[SG4] Nb2NiPt in C2/m (remark: doubtful: it includes the strain energy of another functional's geometry): energy of mixing from NbPt and NbNi in the Pmma structure = 17.05 meV/atom
[PBEsol] trigonal As2 La3 S1(10-10) slab in P-3m1, No. 164, film 11.1 angstroms in thickness: work function = 3.27 eV
[HSE06] rhombohedral B2 Ga2 In1 P5 in R3m, No. 160, germanium replacing phosphorus (Ge(P)) (site 5 of 5), 1/15 substitution: theoretical gap between filled and empty levels = 0.000 eV
[PBEsol] monoclinic Ca2 O4 Si1(001) slab in C2/c, No. 15, film 14.9 angstroms in thickness: theoretical band gap = 4.13 eV
[OFR2] TiVMoCo in P4mm, (110) surface, 10.6 Å film (remark: doubtful: it includes the strain energy of another functional's geometry): surface energy = 2.43 J/m2
[PBEsol] Rb2NiH4, (100) film, about 9 Å thick (on the ordered crystal's own axes), with Cl for the outermost H: height between the outermost atoms = 9.117 Å, distance from a replaced site to the nearest atom of the rest of the film = 2.152 Å
[r²SCAN] Sr5Pd2In in Fmmm, Ca substituting for Sr (3-fold site), 1 in 20: density of states within about 0.4 eV of the Fermi level = 0.503 states/eV per atom
[B1WC] rhombohedral Al5 Ga1 P6 in R3, No. 146, neutral vacant phosphorus site (Va(P)) (site 2 of 4), cell size N_atoms = 48: theoretical widest gap near the Fermi level = 1.368 eV, theoretical gap between filled and empty levels = 0.785 eV, net spin moment of the cell = 1 μB, largest spin moment on one atom = 0.128 μB
[BEEF-vdW] trigonal Al2 C2 Cr1 Ta3 in P3m1, No. 156, neutral tantalum on the chromium site (Ta(Cr)), cell size N_atoms = 32: density of states within about 0.4 eV of the Fermi level = 0.446 states/eV per atom
[PBEsol] tetragonal C1 N4 Ti5 in I4/mmm, No. 139: density of states within about 0.2 eV of the Fermi level = 0.371 states/eV per atom
[PBEsol] hexagonal N4 Nb2 Ta1 V1(11-20) slab in P-6m2, No. 187, film 5.8 angstroms in thickness: spin polarisation near the Fermi level = 6.36 %, largest spin moment on one atom = 0.582 μB
[r²SCAN] Zr6N5O in C2/m, (010) surface, 9.7 Å film: mean distance to the nearest neighbour = 2.203 Å, distance between the film's outermost nuclei = 8.123 Å, shortest distance between two atoms = 2.122 Å
[PBEsol] tetragonal Co1 Ta2 in I4/mcm, No. 140, magnesium replacing cobalt (Mg(Co)), 1/8 substitution: density of states within about 0.4 eV of the Fermi level = 0.960 states/eV per atom
[LDA] Ni2Ge in P63/mmc, Mo substituting for Ge, 16.7% Mo: density of states within about 0.4 eV of the Fermi level = 0.651 states/eV per atom
[PBEsol] YCuIn in P-62m: formation energy = -0.47 eV/atom
[BEEF-vdW] triclinic Co3 Ru1 Si4 Zr4 in P-1, No. 2 (remark: doubtful: it includes the strain energy of another functional's geometry): formation energy = -0.81 eV/atom
[vdW-DF2] monoclinic Ge1 In1 La4 in P21/m, No. 11, neutral lanthanum self-interstitial (La(i)), cell size N_atoms = 24: density of states within about 0.4 eV of the Fermi level = 1.160 states/eV per atom
[PBEsol] trigonal Cl6 K1 Rb2 Rh1 in P-3m1, No. 164: shear modulus (Hill average) = 6.36 GPa, Young's modulus (Hill average) = 15.54 GPa, elastic constant C11 = 20.24 GPa, elastic constant C12 = 5.63 GPa, elastic constant C13 = 2.49 GPa
[PBEsol] AlB2-type ScB2, Na substitutional on Sc, sublattice concentration 1/8: density of states within about 0.4 eV of the Fermi level = 0.250 states/eV per atom
[r²SCAN] monoclinic Ni7 Zr2 in C2/m, No. 12: volume = 12.6 Å³/atom; vs measured: volume 12.76 Å³/atom (diffraction)
[TASK] monoclinic Cs2 F4 O2 Te1 in C2/m, No. 12: theoretical widest gap near the Fermi level = 4.715 eV, theoretical gap between filled and empty levels = 4.715 eV
[PET-OMat-S (machine-learned potential)] rhombohedral Co3 Fe1 in R-3m, No. 166, neutral vacant cobalt site (Va(Co)) (next to 9 Co and 3 Fe), supercell size: 36 atoms, chemical potential limit: Fe-rich: formation energy = 1.86 eV
[BEEF-vdW] InGaO3 II, cobalt replacing gallium (Co(Ga)), 1/8 substitution (remark: doubtful): substitution energy = 2.95 eV
[PBEsol] tetragonal Ga1 Ni2 Pt1 in I-4m2, No. 119 (remark: without LO-TO splitting): highest zone-center phonon frequency = 245 cm-1
[HSE03] rhombohedral Co1 Cu5 Sn6(11-20) slab in R-3, No. 148, film 10.6 angstroms in thickness (remark: doubtful): density of states within about 0.2 eV of the Fermi level = 0.494 states/eV per atom
[PBEsol] tetragonal Au4 Ta1 in I4/mmm, No. 139 (remark: doubtful: it relaxed to a cell whose proportions differ from the given one's by over 8%): volume = 17.0 Å³/atom
[SevenNet-l3i5 (machine-learned potential)] HgZn4S3Te2 in R3m, (11-20) surface, 6.1 Å film: surface energy = 0.20 J/m2
[HSE06] Fr3HBrF in C2/m: density = 5.285 g/cm³, mean distance to the nearest neighbour = 3.208 Å, lattice constant a = 23.94 Å, lattice constant b = 4.723 Å, lattice constant c = 9.090 Å, β of the conventional cell = 109.9 °
[r²SCAN+SOC] tetragonal Hf1 Si1 Ti1(101) slab in P4/nmm, No. 129, film 9.9 angstroms in thickness: density of states within about 0.2 eV of the Fermi level = 1.075 states/eV per atom
[HSE06] monoclinic As8 Cr1 Re1 Rh6 in Cm, No. 8: net magnetic moment = 0.14 μB/atom
[r²SCAN] tetragonal As1 Mg1 Pt5 in P4/mmm, No. 123, lithium replacing magnesium (Li(Mg)), 1/4 substitution: lattice constant a = 3.934 Å, lattice constant c = 7.139 Å, mean distance from the doped site to its 12 nearest neighbours = 2.774 Å, change in volume per atom = -0.595 %
[PBEsol] cubic Ca1 Cu1 La1 Pd1 in F-43m, No. 216, barium replacing lanthanum (Ba(La)), 1/8 substitution (remark: doubtful): substitution energy = 0.65 eV